First-principles data

Calculations on Ag3Au2 (R-3m) with GGA-PBEsol yield an average volume per atom of 17 Å³ per atom.
Calculations on B2Cu2S3Se (C2) (ordered C2 structure with 42% unlike-atom pairs) with r²SCAN yield an average volume per atom of 15 Å³ per atom.
With SevenNet-l3i5 (machine-learned potential), we obtain for ScFe2AlO6 (P4/mmm) an average volume per atom of 11 Å³ per atom.
With r²SCAN, we obtain for K3NaNb4O12 (Im-3m) (-3.6% biaxial strain in the (111) plane) an average volume per atom of 12 Å³ per atom.
With PET-OMat-S (machine-learned potential), we obtain for uranium diantimonide (USb2) (P4/nmm) (+1% strain applied along the [110] axis) an average volume per atom of 27 Å³ per atom. Measurements on unstrained USb2 (P4/nmm) find a volume of 26.59 Å³/atom (diffraction).
With PET-MAD-S 1.6 (machine-learned potential), we obtain for LaSSb (P4/nmm) an average volume per atom of 27 Å³ per atom.
With GGA-PBEsol, we obtain for TiRuNi3Ga3 (Amm2) an average volume per atom of 13 Å³ per atom.
With MACE-MPA-0 (machine-learned potential), we obtain for AlGa2N2P (Imm2) an average volume per atom of 14 Å³ per atom.
With GGA-PBEsol, we obtain for Cu2HgS4Sn (I-42m) (P = 4 GPa) an average volume per atom of 20 Å³ per atom.
With r²SCAN, we obtain for CSi5 (P-3m1) an average volume per atom of 18 Å³ per atom.
Calculations on Ag2Li7Mg5Ni4 (Cm) ((001) in-plane biaxial strain of -0.5%) with PET-OMAD-S (machine-learned potential) yield an average volume per atom of 15 Å³ per atom.
Calculations on Cd2HgS3 (I4/mmm) with SevenNet-l3i5 (machine-learned potential) yield an average volume per atom of 21 Å³ per atom.